Computed values

| crystal | symmetry | system | observed | functional | calculated E<sub>g</sub>^dir [eV] |
|---|---|---|---|---|---|
| beta-quartz SiO<sub>2</sub> | - | +0.8% isotropic strain within the (10-10) plane | unstrained SiO2 (P42/mnm): optical gap 8.75 eV (single crystal, 290 K, optical absorption threshold) | HSE06@PBE | 7.510 |
| Sr2OCl2 | Cmmm | at 6 GPa | - | r2SCAN meta-GGA | 4.116 |
| monoclinic InSe | - | - | InSe (layered): smallest direct gap 1.42 eV (optical) | GW (G₀W₀@PBE) | 1.501 |
| pyrite-type SnO2 | Pa-3 | -1% biaxial strain in the (111) plane | unstrained SnO2 (rutile, P42/mnm): band gap 3.7 eV | PBE0@PBE | 2.839 |
| ordered Mg<sub>0.5</sub>Cd<sub>0.5</sub>SnP<sub>2</sub> | I-4 | +3% isotropic strain within the (001) plane | - | r2SCAN meta-GGA | 1.126 |
| Mg2 Pb3 S4 Se1 | Imm2 | - | - | r²SCAN+rVV10 | 1.389 |
| Al2 B3 N3 P2 | Cm | - | - | LAK | 2.176 |
| ScInN2 | R-3m | at 4 GPa | - | GW (G₀W₀@PBE) | 3.235 |
| xenotime-type LuPO<sub>4</sub> | - | - | band gap 8.3 eV | HSE06 hybrid DFT | 7.991 |
| LiGaO2 | Pna21 | - | band gap 5.6 eV (orthorhombic) | HSE06@PBE | 5.276 |
| Ca2 Ge1 O4 | P-3m1 | - | - | HSE03 | 5.109 |
| Al2 O5 Si1 | C2/c | - | Al2 O5 Si1 (Pnma): band gap 9.1 eV (single crystal, XPS valence edge plus core-level electron energy loss onset) | PBE0 | 8.078 |